Relaxed structures from a DFT study of interstitial Pd in Sb2S3 (Pnma)

They can include metastable forms and reference structures, such as a clean host or a free molecule. Learned potentials proposed many of the starting structures, and made any amorphous part.

A periodic cell (PdS72Sb48), relaxed in r2SCAN+rVV10:
121
Lattice="0 11.4668 -11.2231 0 -11.4668 -11.2231 -11.522 0 -11.2231" pbc="T T T"
Sb -11.511 3.199 -29.617
Sb -9.554 -1.174 -28.101
Sb -11.496 -4.563 -27.318
S -7.815 1.329 -27.086
S -7.67 -2.303 -26.347
Sb -9.608 2.507 -25.785
S -9.579 -5.219 -25.561
S -9.626 6.25 -25.56
S -5.836 0.385 -24.265
S -9.612 0.512 -24.202
Sb -9.569 -3.196 -24.033
Sb -5.755 -3.227 -24.027
S -7.637 3.454 -23.485
S -7.664 -4.316 -22.758
S -11.509 -4.247 -22.785
S -7.696 7.22 -22.786
Sb -3.839 1.019 -22.476
Sb -11.516 1.175 -22.458
Sb -7.666 1.193 -22.506
Sb -5.758 4.681 -21.652
Sb -9.596 -6.902 -21.635
Sb -9.605 4.566 -21.64
S -9.579 -1.454 -21.403
S -5.743 -1.467 -21.395
S -1.934 -1.465 -21.394
S -9.624 10.011 -21.403
S -5.639 2.338 -20.844
S -2.039 2.335 -20.845
S -9.622 -9.183 -20.698
S -9.583 2.287 -20.701
Sb -11.511 -2.568 -20.183
Sb -7.689 8.903 -20.181
Sb -3.836 -2.566 -20.124
Sb -7.672 -2.55 -20.124
S -7.687 -6.276 -19.916
S -3.841 -6.251 -19.925
S -11.514 5.194 -19.919
S -3.841 5.285 -19.878
S -11.427 -6.225 -19.838
S -7.776 5.247 -19.839
S -11.494 -0.56 -18.616
S -7.672 -0.521 -18.621
S -3.84 -0.531 -18.607
S -0.006 -0.522 -18.619
S -7.704 10.908 -18.613
Sb -7.666 -8.321 -18.388
Sb -7.694 3.196 -18.401
Sb -3.84 3.219 -18.403
S -5.757 8.026 -17.861
S -9.574 -3.475 -17.834
S -5.763 -3.447 -17.824
S -1.917 -3.447 -17.825
S -9.632 7.99 -17.835
S -9.594 -7.227 -17.106
S -5.771 -7.197 -17.145
S -1.909 -7.199 -17.146
S -9.61 4.241 -17.112
S -5.767 4.298 -17.143
S -1.916 4.301 -17.14
Sb -9.639 -1.17 -16.878
Sb -5.774 -1.165 -16.876
Sb -1.903 -1.165 -16.879
Sb -5.754 10.28 -16.837
Sb -7.712 -4.561 -16.098
Sb -7.68 6.888 -16.094
Sb -3.843 6.896 -16.116
Sb -3.844 -4.558 -16.039
S -11.391 1.328 -15.869
S -3.84 -10.076 -15.833
S -7.647 1.423 -15.787
S -0.037 1.425 -15.789
S -3.844 1.451 -15.783
S -7.68 -2.318 -15.07
S -3.841 -2.287 -15.067
S 0 -2.319 -15.07
S -3.838 9.166 -15.118
Sb -9.601 2.506 -14.569
Sb -5.79 -9.042 -14.53
Sb -1.893 -9.044 -14.53
Sb -5.76 2.533 -14.5
Sb -1.928 2.534 -14.502
S -5.729 -5.196 -14.267
S -1.956 -5.197 -14.261
S -5.757 6.243 -14.35
S -1.929 6.245 -14.349
S -1.843 -11.084 -13.041
S -9.594 0.51 -12.985
S -5.763 0.516 -12.982
S -1.927 0.517 -12.983
Sb -5.846 -3.069 -12.908
Sb -1.839 -3.064 -12.907
Sb -9.64 -3.194 -12.806
Sb -1.929 8.242 -12.803
S -3.839 -8.436 -12.732
S -0.045 -8.014 -12.258
Pd -3.834 -6.277 -12.205
S -7.676 3.441 -12.204
S -3.843 3.426 -12.205
S -0.01 3.441 -12.203
S -3.841 -4.023 -11.558
S -3.841 7.144 -11.54
S -0.017 7.152 -11.534
Sb -0.013 -10.276 -11.283
Sb -7.704 1.176 -11.232
Sb -3.85 1.164 -11.217
Sb -5.768 4.548 -10.451
Sb -1.91 4.548 -10.455
Sb -1.92 -6.789 -10.431
S -5.78 -1.425 -10.147
S -1.901 -1.423 -10.147
S -5.757 2.284 -9.459
S -1.93 2.284 -9.46
Sb -0.004 8.915 -8.896
Sb -3.838 -2.501 -8.844
S -3.839 -0.494 -7.37
Sb -0.013 3.145 -7.173
Sb -3.84 3.192 -7.197
S -1.926 -3.441 -6.637
Sb -1.915 -1.187 -5.615
Sb -0.004 -4.579 -4.869
S -0.011 -2.302 -3.901

A periodic cell (PdS72Sb48, charge +1, atomic moments summing to 0.8 μB), relaxed in r2SCAN+rVV10:
121
Lattice="0 11.4668 -11.2231 0 -11.4668 -11.2231 -11.522 0 -11.2231" pbc="T T T"
Sb -9.56 -1.164 -28.107
Sb -11.49 -4.548 -27.332
S -7.824 1.375 -27.115
S -7.674 -2.293 -26.334
Sb -9.614 2.522 -25.802
S -9.577 -5.215 -25.556
S -9.631 6.25 -25.553
S -5.848 0.413 -24.308
S -9.629 0.533 -24.229
Sb -9.571 -3.187 -24.031
Sb -5.759 -3.205 -24.027
S -7.641 3.457 -23.479
S -11.512 3.466 -23.419
S -7.667 -4.3 -22.756
S -11.52 -4.237 -22.786
S -7.684 7.227 -22.785
Sb -3.852 1.02 -22.548
Sb -7.686 1.176 -22.529
Sb -11.52 1.184 -22.447
Sb -9.581 -6.924 -21.74
Sb -9.626 4.544 -21.744
Sb -5.774 4.606 -21.595
S -9.583 -1.437 -21.415
S -5.747 -1.448 -21.397
S -1.939 -1.449 -21.397
S -9.62 10.028 -21.414
S -5.65 2.274 -20.839
S -2.046 2.273 -20.838
S -9.647 -9.167 -20.716
S -9.567 2.301 -20.719
Sb -11.511 -2.558 -20.192
Sb -7.687 8.912 -20.19
Sb -3.841 -2.563 -20.138
Sb -7.674 -2.54 -20.138
S -7.711 -6.252 -19.953
S -11.499 5.215 -19.954
S -3.845 -6.232 -19.925
S -7.645 5.218 -19.912
S -3.846 5.241 -19.843
S -11.481 -0.554 -18.615
S -7.68 -0.519 -18.62
S -3.842 -0.534 -18.604
S -0.001 -0.516 -18.623
S -7.718 10.917 -18.617
Sb -7.695 -8.294 -18.443
Sb -11.516 3.173 -18.445
Sb -7.658 3.165 -18.389
Sb -3.847 3.184 -18.358
Sb -0.035 3.167 -18.384
S -5.757 8.044 -17.857
S -9.562 -3.487 -17.811
S -5.772 -3.453 -17.825
S -1.912 -3.449 -17.829
S -9.641 7.987 -17.819
S -9.653 -7.179 -17.19
S -5.793 -7.185 -17.173
S -1.897 -7.187 -17.172
S -9.561 4.285 -17.189
S -5.759 4.28 -17.109
S -1.937 4.285 -17.111
Sb -9.638 -1.167 -16.885
Sb -5.769 -1.176 -16.878
Sb -1.906 -1.171 -16.881
Sb -5.766 10.295 -16.833
Sb -7.72 -4.549 -16.106
Sb -7.675 6.895 -16.069
Sb -3.844 6.916 -16.111
Sb -3.843 -4.569 -16.016
S -3.845 -10.04 -15.855
S -11.391 1.368 -15.893
S -7.652 1.441 -15.804
S -3.846 1.448 -15.758
S -0.042 1.445 -15.808
S -7.673 -2.322 -15.056
S -3.84 -2.284 -15.075
S -0.007 -2.319 -15.061
S -3.841 9.187 -15.117
Sb -5.8 -9.002 -14.571
Sb -1.892 -9.006 -14.572
Sb -9.602 2.518 -14.581
Sb -5.763 2.551 -14.503
Sb -1.932 2.553 -14.506
S -5.751 6.253 -14.336
S -1.939 6.253 -14.333
S -5.695 -5.205 -14.224
S -1.977 -5.198 -14.232
S -1.847 -11.056 -13.082
S -9.591 0.531 -13.003
S -5.781 0.54 -12.973
S -1.915 0.542 -12.974
Sb -5.848 -3.051 -12.904
Sb -1.836 -3.047 -12.907
Sb -9.636 -3.188 -12.804
Sb -1.929 8.263 -12.802
S -3.845 -8.389 -12.742
S -0.055 -8.007 -12.247
Pd -3.841 -6.206 -12.171
S -3.847 3.449 -12.215
S -7.701 3.463 -12.198
S -3.838 -3.982 -11.533
S -3.845 7.169 -11.534
S -0.018 7.168 -11.532
Sb -0.016 -10.294 -11.302
Sb -7.707 1.184 -11.221
Sb -3.853 1.194 -11.22
Sb -1.906 -6.868 -10.381
Sb -5.762 4.581 -10.446
Sb -1.925 4.583 -10.446
S -5.778 -1.409 -10.136
S -1.899 -1.408 -10.133
S -5.768 2.306 -9.467
S -1.924 2.307 -9.468
Sb -0.006 8.927 -8.912
Sb -3.838 -2.491 -8.816
S -0.044 -6.249 -8.692
S -3.837 -0.477 -7.357
Sb -3.845 3.197 -7.192
S -1.927 -3.425 -6.633
Sb -1.907 -1.176 -5.607
Sb -0.012 -4.576 -4.839
S -0.01 -2.296 -3.883

A periodic cell (PdS72Sb48, charge -2), relaxed in r2SCAN+rVV10:
121
Lattice="0 11.4668 -11.2231 0 -11.4668 -11.2231 -11.522 0 -11.2231" pbc="T T T"
S -11.492 -0.516 -29.817
Sb -9.485 -1.182 -28.112
Sb -11.455 -4.56 -27.295
S -11.499 1.448 -27.01
S -7.684 1.433 -27.046
S -7.653 -2.31 -26.334
Sb -9.57 2.597 -25.87
S -9.618 -5.198 -25.539
S -9.512 6.197 -25.451
S -9.57 0.604 -24.263
S -5.762 0.481 -24.22
Sb -5.734 -3.198 -24.064
Sb -9.51 -3.091 -24.018
S -11.468 -8.02 -23.526
S -7.682 3.5 -23.454
S -11.514 -4.205 -22.855
S -7.736 -4.315 -22.719
S -11.492 7.195 -22.711
S -7.634 7.162 -22.721
Sb -7.757 1.102 -22.485
Sb -3.87 1.243 -22.434
Sb -9.477 -6.943 -21.835
Sb -5.896 4.523 -21.845
S -9.256 -1.275 -21.724
Sb -9.646 4.577 -21.679
S -5.703 -1.415 -21.371
S -1.921 -1.435 -21.36
S -9.655 10.057 -21.37
S -9.622 -9.126 -20.675
S -9.64 2.277 -20.748
S -5.74 2.349 -20.675
S -1.921 2.422 -20.698
Sb -7.7 -2.527 -20.337
Sb -7.661 8.942 -20.335
Sb -3.825 -2.546 -20.105
S -7.643 -6.269 -19.968
S -7.725 5.198 -19.969
S -3.817 -6.29 -19.935
S -11.504 -6.217 -19.841
S -3.859 5.253 -19.843
S -7.786 -0.564 -18.616
S -3.872 -0.515 -18.594
S -7.582 10.902 -18.611
Sb -3.836 3.139 -18.453
Sb -0.014 3.134 -18.456
Sb -7.66 -8.295 -18.445
Sb -7.707 3.169 -18.448
S -1.922 -3.415 -17.85
S -9.697 -3.551 -17.768
S -5.79 -3.459 -17.824
S -5.671 7.916 -17.768
S -9.582 8.006 -17.823
S -9.573 -7.213 -17.184
S -5.741 -7.185 -17.167
S -9.627 4.279 -17.169
S -5.796 4.255 -17.184
S -1.923 -7.175 -17.149
S -1.922 4.225 -17.138
Sb -9.719 -1.242 -16.925
Sb -5.878 -1.177 -16.896
Sb -1.919 -1.164 -16.879
Sb -5.649 10.226 -16.925
Sb -7.735 -4.58 -16.08
Sb -3.916 -4.556 -16.078
Sb -7.646 6.882 -16.075
Sb -3.852 6.826 -15.953
S -3.837 -9.996 -15.755
S -7.685 1.435 -15.82
S -3.873 1.451 -15.785
S -7.717 -2.308 -15.11
S -3.837 -2.287 -15.086
S -0.009 -2.289 -15.084
S -11.472 -2.406 -14.891
S -3.901 9.058 -14.884
Sb -5.805 2.594 -14.629
Sb -1.926 2.581 -14.556
Sb -1.923 -8.906 -14.474
Sb -5.747 -8.938 -14.449
Sb -9.624 2.527 -14.444
S -5.752 -5.191 -14.315
S -1.925 -5.216 -14.34
S -5.866 6.192 -14.227
S -1.924 6.154 -14.168
Sb -1.921 -3.097 -13.057
S -1.931 0.544 -13.064
S -1.927 -10.913 -12.956
S -9.616 0.478 -12.995
S -5.8 0.59 -13.042
Sb -9.637 -3.192 -12.839
Sb -5.857 -3.092 -12.807
Sb -1.927 8.252 -12.8
S -3.907 -8.021 -12.306
S -3.829 3.461 -12.266
S -0.02 3.461 -12.268
S -7.694 3.496 -12.225
S -3.855 -4.2 -11.631
S -3.877 7.189 -11.49
Sb -7.633 1.105 -11.265
Sb -3.85 1.196 -11.285
Sb -0.034 1.198 -11.286
Sb -0.014 -10.223 -11.211
S -6.096 -1.269 -10.48
Sb -5.72 4.575 -10.459
Sb -1.92 4.559 -10.51
S -1.92 -1.328 -10.366
Sb -1.921 -6.588 -10.299
S -5.733 2.276 -9.524
S -1.926 2.276 -9.549
Sb -3.622 -2.813 -9.336
Sb -0.228 -2.826 -9.333
Sb -0.011 8.922 -8.881
S -0.027 5.177 -8.71
Pd -1.932 -4.545 -8.422
S -3.73 -0.67 -7.391
S -0.12 -0.679 -7.39
Sb -3.833 3.161 -7.155
Sb -0.012 3.159 -7.157
S -1.929 -3.543 -6.205
Sb -1.924 -1.081 -5.692
Sb -0.007 -4.644 -4.724
S -0.01 1.469 -4.534

A periodic cell (PdS72Sb48, charge -1, atomic moments summing to 0.6 μB), relaxed in r2SCAN+rVV10:
121
Lattice="0 11.4668 -11.2231 0 -11.4668 -11.2231 -11.522 0 -11.2231" pbc="T T T"
S -11.493 -0.497 -29.823
Sb -9.524 -1.162 -28.11
Sb -11.472 -4.539 -27.29
S -11.504 1.479 -27.019
S -7.676 1.457 -27.04
S -7.655 -2.287 -26.33
Sb -9.58 2.594 -25.821
S -9.614 -5.178 -25.534
S -9.508 6.224 -25.452
S -9.573 0.591 -24.256
S -5.769 0.513 -24.234
Sb -5.752 -3.175 -24.044
Sb -9.55 -3.106 -24.011
S -11.487 -8.026 -23.498
S -7.67 3.484 -23.452
S -7.728 -4.278 -22.718
S -11.49 7.218 -22.721
S -7.625 7.194 -22.718
Sb -11.517 -10.273 -22.472
Sb -7.727 1.139 -22.48
Sb -3.857 1.2 -22.464
Sb -9.506 -6.917 -21.793
Sb -5.853 4.545 -21.803
Sb -9.628 4.592 -21.694
S -9.397 -1.295 -21.585
S -5.736 -1.396 -21.38
S -1.92 -1.423 -21.363
S -9.62 10.072 -21.382
S -9.609 -9.132 -20.698
S -9.62 2.301 -20.743
S -5.741 2.339 -20.697
S -1.915 2.322 -20.73
Sb -7.713 -2.505 -20.283
Sb -7.647 8.961 -20.282
Sb -3.839 -2.525 -20.114
Sb -11.52 8.944 -20.112
S -7.653 -6.25 -19.968
S -7.703 5.216 -19.969
S -3.822 -6.261 -19.944
S -3.795 5.236 -19.933
S -7.75 -0.533 -18.604
S -3.865 -0.499 -18.597
S -7.608 10.93 -18.601
Sb -7.684 3.191 -18.451
Sb -7.667 -8.275 -18.448
Sb -3.828 3.19 -18.423
Sb -0.002 3.191 -18.433
S -1.919 -3.401 -17.856
S -9.675 -3.524 -17.783
S -5.772 -3.441 -17.818
S -5.687 7.944 -17.785
S -9.588 8.023 -17.821
S -9.582 -7.171 -17.189
S -5.746 -7.169 -17.17
S -1.916 -7.167 -17.156
S -9.608 4.297 -17.173
S -5.771 4.298 -17.191
S -1.914 4.288 -17.141
Sb -9.667 -1.23 -16.901
Sb -5.837 -1.159 -16.883
Sb -1.919 -1.152 -16.866
Sb -5.685 10.235 -16.897
Sb -7.707 -4.557 -16.072
Sb -3.888 -4.536 -16.077
Sb -7.654 6.907 -16.072
Sb -11.503 -4.618 -15.946
Sb -3.86 6.856 -15.948
S -3.838 -10.006 -15.781
S -11.521 1.464 -15.781
S -7.673 1.461 -15.817
S -3.858 1.483 -15.795
S -7.705 -2.283 -15.107
S -3.831 -2.269 -15.089
S -0.005 -2.271 -15.084
S -11.473 -2.364 -14.924
S -3.888 9.106 -14.921
Sb -5.783 2.596 -14.579
Sb -5.754 -8.925 -14.507
Sb -1.92 -8.914 -14.507
Sb -9.599 2.544 -14.506
Sb -1.92 2.592 -14.538
S -5.747 -5.177 -14.315
S -1.92 -5.205 -14.324
S -5.852 6.22 -14.231
S -1.923 6.195 -14.184
S -1.919 -10.933 -12.989
Sb -1.921 -3.111 -12.977
S -9.589 0.516 -13.012
S -5.779 0.58 -13.036
S -1.922 0.558 -13.049
Sb -9.61 -3.172 -12.815
Sb -5.81 -3.107 -12.8
Sb -1.923 8.282 -12.795
S -3.867 -8.022 -12.271
S -3.829 3.474 -12.263
S -0.004 3.471 -12.267
S -7.691 3.487 -12.228
S -3.841 -4.193 -11.587
S -0.001 -4.196 -11.585
S -3.873 7.217 -11.495
Sb -7.628 1.143 -11.258
Sb -3.84 1.208 -11.278
Sb -0.01 1.209 -11.276
Sb -1.918 -6.838 -10.459
Sb -5.734 4.589 -10.48
Sb -1.915 4.591 -10.498
S -5.971 -1.288 -10.366
S -1.92 -1.324 -10.315
S -5.738 2.302 -9.521
S -1.919 2.307 -9.538
Sb -3.674 -2.711 -9.198
Sb -0.172 -2.721 -9.201
S -0.033 -6.227 -8.709
S -0.01 5.209 -8.717
Pd -1.931 -4.482 -8.365
S -3.743 -0.653 -7.399
S -0.097 -0.657 -7.397
Sb -3.829 3.188 -7.179
Sb 0 3.187 -7.178
S -1.919 -3.512 -6.223
Sb -1.919 -1.07 -5.677

A periodic cell (PdS36Sb24, charge +2), relaxed in r2SCAN+rVV10 with forces of up to 0.17 eV/Å left:
61
Lattice="0 0 -11.2231 0 -11.4668 0 -11.522 0 0" pbc="T T T"
Sb -11.481 -10.27 -11.184
Sb -7.602 -10.288 -11.215
Sb -9.492 -6.943 -10.698
Sb -5.455 -6.905 -10.619
Sb -1.792 -6.826 -10.492
S -9.722 -1.423 -10.093
S -2.099 -1.429 -10.064
S -5.927 -1.549 -10.002
S -9.564 -9.147 -9.548
S -5.714 -9.118 -9.486
S -1.79 -9.097 -9.461
Sb -7.891 -2.641 -8.981
S -7.526 -6.381 -8.864
S -3.745 -6.248 -8.76
S -11.47 -6.136 -8.834
Sb -0.157 -2.502 -8.79
Sb -3.912 -2.626 -8.739
Pd -8.644 -4.844 -7.608
Sb -11.438 -8.124 -7.36
Sb -7.525 -8.346 -7.253
S -7.778 -0.699 -7.307
S -3.918 -0.581 -7.269
S -0.109 -0.471 -7.3
Sb -3.74 -8.292 -7.218
S -5.793 -3.515 -6.454
S -1.995 -3.482 -6.492
S -9.992 -3.407 -6.433
S -9.359 -6.762 -6.291
S -5.671 -7.199 -5.967
S -1.851 -7.158 -5.968
Sb -9.61 -1.104 -5.576
Sb -5.787 -1.238 -5.505
Sb -1.972 -1.186 -5.545
Sb -3.893 -4.559 -4.783
S -11.462 -9.954 -4.59
S -7.681 -9.974 -4.602
S -3.807 -10.038 -4.62
Sb -0.107 -4.651 -4.596
Sb -7.655 -4.593 -4.565
S -7.788 -2.27 -3.768
S -3.921 -2.301 -3.768
S -0.088 -2.354 -3.699
Sb -5.719 -8.927 -3.383
Sb -1.872 -8.902 -3.405
Sb -9.564 -8.945 -3.194
S -9.633 -5.247 -2.904
S -5.816 -5.21 -2.92
S -2.029 -5.224 -2.919
S -5.703 -10.953 -1.784
S -1.891 -10.914 -1.793
S -9.552 -10.965 -1.746
Sb -9.691 -3.138 -1.523
Sb -1.97 -3.142 -1.499
Sb -5.791 -3.131 -1.428
S -7.623 -8.051 -1.065
S -11.462 -8.04 -1.05
S -3.761 -8.017 -1.044
S -3.916 -4.274 -0.204
S -7.743 -4.218 -0.156
S -0.061 -4.219 -0.225
Sb -3.766 -10.318 -0.119

A periodic cell (PdS72Sb48, charge +2), relaxed in r2SCAN+rVV10:
121
Lattice="0 11.4668 -11.2231 0 -11.4668 -11.2231 -11.522 0 -11.2231" pbc="T T T"
Sb -11.512 3.184 -29.625
Sb -9.599 -1.107 -28.055
S -7.687 1.422 -27.054
S -7.737 -2.267 -26.259
Sb -9.611 2.53 -25.777
S -9.655 6.256 -25.498
S -9.627 -5.248 -25.418
S -9.6 0.496 -24.253
S -5.737 0.518 -24.281
Sb -9.649 -3.163 -23.961
Sb -5.799 -3.142 -23.915
S -11.48 -8.033 -23.499
S -7.668 3.427 -23.548
S -7.706 -4.264 -22.694
S -7.785 7.246 -22.685
Sb -3.789 1.141 -22.565
Sb -11.5 1.144 -22.495
Sb -7.653 1.158 -22.532
Sb -9.573 4.498 -21.956
Sb -5.493 4.549 -21.9
Sb -9.539 -6.902 -21.708
S -9.63 -1.416 -21.37
S -5.806 -1.423 -21.369
S -2.011 -1.39 -21.362
S -9.72 10.027 -21.359
S -9.6 2.305 -20.812
S -5.739 2.34 -20.777
S -1.884 2.291 -20.778
S -9.603 -9.18 -20.735
Sb -7.874 8.817 -20.267
Sb -7.726 -2.535 -20.107
Sb -3.895 -2.517 -20.091
S -7.574 5.072 -20.149
S -3.855 -6.245 -19.968
Sb -0.141 -2.516 -20.046
S -3.771 5.188 -20.016
S -11.488 -6.26 -19.947
S -7.671 -6.259 -19.947
Pd -8.653 6.638 -18.9
S -7.711 -0.519 -18.573
Sb -11.509 3.341 -18.628
S -7.79 10.764 -18.592
S -3.892 -0.531 -18.533
S -0.089 -0.499 -18.542
Sb -7.56 3.124 -18.518
Sb -7.682 -8.284 -18.429
Sb -3.797 3.176 -18.448
S -5.809 -3.452 -17.772
S -9.647 -3.433 -17.806
S -5.774 7.983 -17.785
S -1.997 -3.477 -17.745
S -9.975 8.052 -17.688
S -9.408 4.705 -17.591
S -9.603 -7.174 -17.161
S -5.768 -7.185 -17.173
S -1.913 -7.177 -17.219
S -5.72 4.288 -17.24
S -1.921 4.306 -17.174
Sb -9.643 -1.158 -16.839
Sb -5.816 -1.171 -16.805
Sb -1.974 -1.205 -16.771
Sb -5.768 10.238 -16.806
Sb -7.737 -4.551 -16.058
Sb -3.862 6.917 -16.088
Sb -3.927 -4.573 -16.017
S -3.811 -10.019 -15.859
Sb -0.128 -4.646 -15.893
S -3.859 1.439 -15.819
S -0.021 1.439 -15.81
S -11.456 1.544 -15.847
S -7.701 1.534 -15.837
Sb -7.659 6.871 -15.827
S -3.89 9.183 -15.091
S -0.082 -2.356 -14.973
S -7.753 -2.298 -15.048
S -3.916 -2.316 -15.009
Sb -5.746 -8.933 -14.62
Sb -1.877 -8.881 -14.646
Sb -1.948 2.53 -14.557
Sb -5.758 2.546 -14.546
Sb -9.579 2.544 -14.427
S -5.862 -5.216 -14.256
S -1.964 6.272 -14.294
S -2.042 -5.253 -14.19
S -5.769 6.252 -14.228
S -1.913 -10.909 -13.059
S -9.584 0.51 -13.02
S -5.765 0.505 -13.021
S -1.934 0.506 -13.026
Sb -9.707 -3.157 -12.823
Sb -5.815 -3.169 -12.793
Sb -1.977 -3.17 -12.75
Sb -1.979 8.296 -12.788
S -3.78 -8.024 -12.306
S -3.857 3.405 -12.256
S -0.014 3.412 -12.289
S -7.678 3.419 -12.249
S -3.935 -4.261 -11.477
S -0.043 -4.261 -11.486
S -3.888 7.19 -11.498
S -0.077 7.219 -11.52
Sb -3.836 1.145 -11.299
Sb -0.009 -10.274 -11.248
Sb -7.669 1.171 -11.231
Sb -1.781 -6.878 -10.481
Sb -5.744 4.556 -10.476
Sb -1.951 4.592 -10.514
S -1.992 -1.468 -10.116
S -5.907 -1.566 -10.049
S -5.762 2.281 -9.496
S -1.876 2.333 -9.473
Sb -0.031 -2.526 -8.894
S -0.036 5.316 -8.88
Sb -3.867 -2.623 -8.793
S -3.897 -0.545 -7.369
S -0.042 -0.5 -7.369
Sb -3.841 3.189 -7.237
S -1.964 -3.438 -6.6
Sb -1.958 -1.15 -5.632
Sb -0.041 -4.564 -4.806
S -0.056 -2.29 -3.841

A periodic cell (PdS72Sb48, charge +2), relaxed in r2SCAN+rVV10:
121
Lattice="0 11.4668 -11.2231 0 -11.4668 -11.2231 -11.522 0 -11.2231" pbc="T T T"
Sb -11.426 3.229 -29.556
Sb -9.499 -1.217 -27.996
S -11.456 1.45 -26.976
S -7.556 1.386 -26.881
S -7.769 -2.191 -26.416
S -11.508 -2.262 -26.344
Sb -9.545 2.546 -25.675
S -9.602 -5.205 -25.572
S -9.627 6.256 -25.51
S -9.536 0.508 -24.177
S -5.524 0.519 -24.142
Sb -9.641 -3.204 -24.021
Sb -5.818 -3.154 -23.911
S -11.474 3.431 -23.457
S -7.588 3.425 -23.442
S -7.676 7.183 -22.758
S -7.733 -4.315 -22.729
Sb -3.702 1.248 -22.653
Sb -11.37 -10.312 -22.571
Sb -11.472 1.139 -22.506
Sb -7.634 1.223 -22.337
Sb -9.523 4.561 -21.733
Sb -9.542 -6.91 -21.63
Sb -5.697 4.594 -21.63
S -2.109 -1.749 -21.462
S -5.824 -1.523 -21.358
S -9.635 -1.437 -21.402
S -9.617 10.01 -21.4
Pd -1.999 0.422 -20.775
S -9.59 -9.2 -20.694
S -9.518 2.279 -20.741
S -5.612 2.272 -20.746
S -1.862 2.628 -20.204
Sb -7.763 -2.576 -20.124
Sb -11.51 8.838 -20.138
Sb -7.675 8.943 -20.142
Sb -4.023 -2.74 -20.007
S -11.44 5.202 -19.967
S -7.61 -6.277 -19.909
S -3.819 -6.268 -19.948
S -7.629 5.196 -19.943
S -3.862 5.316 -19.86
S -11.39 -6.175 -19.834
S -0.416 -0.354 -19.032
S -3.954 -0.587 -18.658
S -7.739 -0.544 -18.591
S -7.643 10.983 -18.629
Sb -11.471 3.182 -18.453
Sb -7.632 -8.254 -18.354
Sb -3.817 3.274 -18.354
Sb -7.626 3.215 -18.337
S -9.708 8.139 -17.985
S -1.946 -3.438 -17.901
S -5.757 8.054 -17.872
S -9.636 -3.469 -17.791
S -5.82 -3.447 -17.823
S -1.864 -7.183 -17.194
S -5.684 -7.212 -17.09
S -9.57 4.296 -17.146
S -1.866 4.292 -17.082
S -9.434 -7.135 -17.021
Sb -2.02 -1.145 -16.997
S -5.839 4.383 -17.046
Sb -5.7 10.361 -16.982
Sb -9.622 -1.184 -16.853
Sb -5.847 -1.194 -16.799
Sb -3.882 -4.556 -16.066
Sb -0.028 -4.53 -16.077
Sb -7.683 6.907 -16.084
Sb -3.877 6.939 -16.149
Sb -7.748 -4.601 -16.014
S -3.781 -10.012 -15.854
S -3.818 1.444 -15.775
S -11.47 1.453 -15.846
S -7.67 1.462 -15.758
S -7.693 -2.298 -15.061
S -3.839 -2.266 -15.136
S -3.862 9.171 -15.096
Sb -5.66 -8.877 -14.59
Sb -1.854 -8.887 -14.642
Sb -9.572 2.591 -14.571
Sb -1.874 2.539 -14.535
Sb -5.72 2.574 -14.504
S -1.914 -5.179 -14.351
S -1.972 6.182 -14.364
S -5.884 6.358 -14.366
S -5.741 -5.217 -14.303
S -1.86 -10.934 -13.133
S -9.584 0.535 -13.049
S -5.722 0.534 -12.989
S -1.873 0.507 -13.006
Sb -1.969 8.22 -12.969
Sb -9.628 -3.177 -12.764
Sb -5.773 -3.18 -12.793
Sb -1.919 -3.149 -12.814
S -7.67 3.438 -12.223
S -3.794 3.439 -12.22
S -0.039 -7.984 -12.121
S -3.634 -7.922 -12.145
S -0.027 -4.298 -11.553
S -3.916 7.132 -11.611
S -0.04 7.189 -11.561
S -3.813 -4.271 -11.543
Sb -3.78 1.157 -11.26
Sb -7.579 1.193 -11.202
Sb -5.706 4.548 -10.488
Sb -1.859 4.544 -10.482
Sb -1.819 -6.746 -10.374
S -5.749 -1.437 -10.205
S -1.906 -1.433 -10.193
S -5.735 2.265 -9.507
S -1.874 2.297 -9.472
Sb -3.834 -2.552 -8.969
Sb -0.013 -2.539 -8.912
S -3.797 -0.516 -7.431
S -0.013 -0.54 -7.369
Sb -3.777 3.169 -7.221
S -1.936 -3.464 -6.602
Sb -1.916 -1.196 -5.605
Sb -0.023 -4.59 -4.872
S -0.045 -2.333 -3.842

A periodic cell (PdS36Sb24, charge +2), relaxed in r2SCAN+rVV10 with forces of up to 0.11 eV/Å left:
61
Lattice="0 0 -11.2231 0 -11.4668 0 -11.522 0 0" pbc="T T T"
Sb -1.873 -6.955 -10.724
Sb -5.805 -6.885 -10.597
Sb -9.488 -6.836 -10.623
S -5.899 -1.416 -10.161
S -2.03 -1.371 -10.216
S -9.682 -1.467 -10.08
S -1.903 -9.195 -9.658
S -9.575 -9.082 -9.566
S -5.619 -9.051 -9.456
Sb -0.16 -2.617 -9.15
Sb -3.963 -2.559 -9.048
S -11.521 -6.393 -8.878
S -7.665 -6.225 -8.807
Sb -7.745 -2.624 -8.848
S -3.398 -6.027 -8.618
Pd -1.389 -4.722 -8.098
S -0.11 -0.687 -7.406
S -3.925 -0.535 -7.42
Sb -7.592 -8.289 -7.32
S -7.724 -0.598 -7.345
Sb -3.697 -8.143 -7.221
Sb -11.462 -8.367 -7.11
S -9.652 -3.528 -6.585
S -5.805 -3.532 -6.544
S -2.186 -3.46 -6.381
S -9.549 -7.191 -5.999
S -5.693 -7.136 -6.037
S -1.745 -7.173 -5.827
Sb -2.005 -1.056 -5.77
Sb -9.664 -1.272 -5.588
Sb -5.827 -1.228 -5.641
Sb -7.782 -4.572 -4.886
S -7.658 -10.048 -4.711
Sb -4.003 -4.66 -4.679
Sb -0.083 -4.588 -4.699
S -11.458 -10.037 -4.588
S -3.818 -10.015 -4.626
S -7.765 -2.313 -3.87
S -3.916 -2.373 -3.752
S -0.057 -2.288 -3.811
Sb -9.519 -8.902 -3.458
Sb -5.745 -8.95 -3.428
Sb -1.905 -8.917 -3.318
S -9.675 -5.206 -3.026
S -5.884 -5.23 -2.988
S -1.951 -5.228 -2.956
S -1.882 -10.951 -1.81
S -9.459 -10.869 -1.794
S -5.788 -10.925 -1.835
Sb -2.004 -3.079 -1.663
Sb -9.615 -3.138 -1.597
Sb -5.818 -3.147 -1.574
S -11.457 -8.015 -1.126
S -3.849 -8.029 -1.126
S -7.56 -7.906 -0.99
S -7.733 -4.276 -0.274
S -3.873 -4.178 -0.293
S -0.033 -4.159 -0.249
Sb -7.622 -10.267 -0.086
Sb -3.769 -10.278 -0.076
Sb -11.47 -10.246 -0.047
